Computed values

When Cu3PS3 in R3c, #161 is calculated with DFT (PBEsol), the electron effective mass is 0.44 electron masses. We ran SevenNet-l3i5 (machine-learned potential) on α-sodium ferrite (remark: not the ground state) and found that its volume is 11.0 Å³ per atom. Experimentally, NaFeO2 (Pna21) has a volume of 13.60 Å³/atom (diffraction). When zirconium tin oxide (ZrSnO4) in P-4m2, #115 is calculated with HSE06@PBE, the theoretical band gap is 3.12 eV. When K2NaYF6 in Fm-3m is calculated with revPBE, the volume is 18.6 Å³ per atom. When rubidium niobium oxide (RbNb2O5) in Cmmm, #65 (-2.25% biaxial strain in the (001) plane, other dimensions held) is calculated with rev-vdW-DF2, the density of states within about 0.2 eV of the Fermi level is 0.189 states/eV per atom, the energy relative to the unstrained cell is 19.47 meV/atom and the mean in-plane stress, positive in tension is -11.51 GPa. When lead tin zirconium oxide (PbSnZr2O6) in P4/mmm, #123 is calculated with DFT (PBE) (remark: doubtful: it includes the strain energy of another functional's geometry), the formation energy is -2.39 eV per atom. We ran MS2 on hafnium platinum sulfide (HfPtS4) in P2/m, #10 (+0.75% biaxial strain in the (100) plane) and found that its theoretical band gap is 1.03 eV. When ilmenite-type manganese metastannate (-3% biaxial strain in the (0001) plane) is calculated with PET-OMat-S (machine-learned potential), the energy relative to the unstrained cell is 21.60 meV/atom and the mean in-plane stress, positive in tension is -9.430 GPa. We ran DFT (r2SCAN) on cadmium manganese selenide (CdMnSe2) in Pm, #6 (+3% biaxial strain in the (100) plane) and found that its magnetic moment is 0.00 μB per atom. We ran HSE06@PBE on Na3BiSbCl9 in P3m1, #156 and found that its theoretical band gap is 3.26 eV. When spinel Sc2MnS4 (+1.6% uniaxial strain along [001], other dimensions held) is calculated with DFT (PBE), the theoretical band gap is 0.65 eV. When Ge2N2O in Cmc21, #36 (-3% biaxial strain in the (010) plane) is calculated with DFT (PBE), the electron effective mass is 0.33 electron masses. When scandium aluminum nitride (ScAl7N8) in Cm, #8 (+1.5% shear strain between [100] and [001]) is calculated with DFT (PBEsol) (remark: doubtful), the hole mass (harmonic mean over directions) is 0.785 m_e. When Mg2CdIn2SiO8 in Cm, #8 is calculated with PW91, the theoretical smallest direct gap is 1.465 eV. We ran DFT (PBEsol) on lanthanum ruthenium phosphide (LaRu4P12) in Im-3, #204 and found that its density of states within about 0.4 eV of the Fermi level is 0.208 states/eV per atom. We ran DFT (PBEsol) on intermetallic Cu3Au3Sn2 in P-6m2, #187 (remark: doubtful) and found that its mean distance to the nearest neighbour is 2.730 Å. We ran DFT (PBEsol) on L12 Pt3In in Pm-3m and found that its volume is 15.8 Å³ per atom. As measured, it has a volume of 15.86 Å³/atom (diffraction). When SnSi2CGe2 in Imm2 is calculated with DFT (r2SCAN), the volume is 19.1 Å³ per atom. We ran vdW-DF-cx on lithium chromium oxide (LiCr3O8) in Pnnm, #58 (+2% uniaxial strain along [001]) (remark: not the ground state) and found that its largest spin moment on one atom is 2.564 μB. We ran DFT (PBEsol) on LaAgO2 in R-3m (-2% uniaxial strain along [0001]) and found that its theoretical band gap is 2.82 eV. When ZrTaSi4 in F222 (+3% uniaxial strain along [001]) is calculated with DFT (PBEsol), the lattice constant a is 4.892 Å, the lattice constant b is 8.392 Å, the lattice constant c is 9.034 Å, the density is 6.886 g/cm³, the mean distance to the nearest neighbour is 2.631 Å and the shortest distance from Zr to its first shell of neighbours is 2.685 Å. When GeSiN2O in Cm, #8 (-3% uniaxial strain along [100], other dimensions held) is calculated with PBE+D3, the electron effective mass is 0.46 electron masses. When Ag in Fm-3m is calculated with DFT (r2SCAN), the Poisson's ratio (Hill average) is 0.370, the longitudinal speed of sound in a polycrystal is 3.734 km/s, the transverse speed of sound in a polycrystal is 1.696 km/s and the elastic Debye temperature is 220.1 K. Experiment gives it a Poisson's ratio of 0.367 (293 K, isotropic aggregate), a longitudinal speed of sound of 3600 m/s (typical value), a transverse speed of sound of 1.6 km/s (0.99 fine) and a Debye temperature of 215 K (representative value). When BaSrMg4Bi4 in P-3m1 (+2.4% uniaxial strain along [1-100], other dimensions held) is calculated with HSE06@PBE, the theoretical smallest direct gap is 0.859 eV. We ran MACE-MPA-0 (machine-learned potential) on SrCaNb2O6 in P4/mmm and found that its elastic constant C44 is 41.44 GPa, its Poisson's ratio (Hill average) is 0.333, its longitudinal speed of sound in a polycrystal is 7.316 km/s, its transverse speed of sound in a polycrystal is 3.660 km/s and its elastic Debye temperature is 515.1 K. We ran DFT (PBE) on NaCrS2 (sodium chromium disulfide) in C2/m, #12 and found that its magnetic moment is 0.00 μB per atom. When ZrSnTe4 in P-3m1 is calculated with DFT (LDA), the density of states within about 0.2 eV of the Fermi level is 0.360 states/eV per atom. When tin silicide (Sn3Si) in P-4m2, #115 is calculated with SevenNet-0 (machine-learned potential), the elastic constant C44 is 16.52 GPa, the Poisson's ratio (Hill average) is 0.362, the Vickers hardness (empirical estimate) is 2.202 GPa, the longitudinal speed of sound in a polycrystal is 3.666 km/s, the transverse speed of sound in a polycrystal is 1.703 km/s and the elastic Debye temperature is 180.4 K. When ScCrO3 (scandium chromite) in R3c, #161 is calculated with hybrid DFT (HSE06), the magnetic moment is 0.60 μB per atom. When SnGe3 in P-6m2 (+1% biaxial strain in the (0001) plane) is calculated with AM05, the theoretical band gap is 0.00 eV. When WMo3S3Se5 in P3m1 is calculated with GFN1-xTB (tight binding) (remark: doubtful: it relaxed to a cell whose proportions differ from the given one's by over 8%), the volume is 18.8 Å³ per atom. When TiNbAlC in P-3m1 (+2.4% uniaxial strain along [1-100]) is calculated with WC, the theoretical band gap is 0.00 eV.